Experiment gives unstrained CsPbCl3 (3D perovskite, Pnma) a bulk modulus of 25.4 GPa (single crystal, equation-of-state fit to published single-crystal X-ray data). With PET-OMat-S (machine-learned potential), we obtain for cubic CsPbCl₃ in #221 (at the lattice parameters of CsPbBr₃) a bulk modulus K of 10 GPa.